Simulation summary

GeSi2O6 in C222
functional: DFT (PBE)
calculated band gap: 4.76 eV

TaHf2 in P-3m1, #164
functional: DFT (r2SCAN)
remark: doubtful: it includes the strain energy of another functional's geometry
formation energy: 0.19 eV per atom

SnCuGd in P6_3mc, #186, -1% uniaxial strain along [1-100]
functional: DFT (PBE)
lattice constant a: 4.543 Å
lattice constant c: 7.418 Å
density: 8.448 g/cm³
mean distance to the nearest neighbour: 2.781 Å
shortest distance from Cu to its first shell of neighbours: 2.693 Å
longest distance from Cu to its first shell of neighbours: 3.084 Å
observed: unstrained SnCuGd (P63mc): a = 4.534 Å (single crystal, single-crystal X-ray diffraction)

GeF2 in P2_12_12_1, #19
functional: PET-MAD-S 1.6 (machine-learned potential)
remark: doubtful: it includes the strain energy of another functional's geometry
energy relative to the Pnma structure: 0.79 meV/atom

SnPd2Li in Fm-3m, #225
functional: rev-vdW-DF2
volume: 15.7 Å³ per atom
observed: volume 15.36 Å³/atom (diffraction)

CdZnO2 in R3m
functional: PET-OMat-S (machine-learned potential)
volume: 14.6 Å³ per atom

CoMn3B4 in Pm, #6
functional: DFT (PBEsol)
density of states within about 0.2 eV of the Fermi level: 0.557 states/eV per atom
spin polarisation near the Fermi level: -18.58 %
largest spin moment on one atom: 1.796 μB

Pb2NaCsI6 in P4/mmm, #123
functional: PET-OMAD-S (machine-learned potential)
volume: 48.2 Å³ per atom

3C-AlN, +1% uniaxial strain along [001]
functional: DFT (PBE)
lowest optical phonon at the zone centre (negative if imaginary): 632.0 cm⁻¹
mean electronic relative permittivity: 4.625
long-wavelength refractive index (mean over directions): 2.151
birefringence (extraordinary less ordinary index): -0.002
observed: unstrained AlN (phase not stated): refractive index 2.2 (visible light); unstrained AlN (zinc blende, F-43m): electronic permittivity 4.2

wurtzite GaAs in P6_3mc, #186, +1.5% uniaxial strain along [0001], other dimensions held
functional: HSE06@PBE
calculated band gap: 0.92 eV
observed: GaAs (phase not stated): band gap 1.43 eV (low-temperature grown)

MoIrO5 in Pmma, #51, +3.6% shear strain between [001] and [010]
functional: PET-MAD-S 1.6 (machine-learned potential)
energy relative to the unstrained cell: 3.316 meV/atom
shear stress: 2.530 GPa

Li2Ag4ZnPb in R-3m
functional: DFT (PBE)
formation energy: -0.16 eV per atom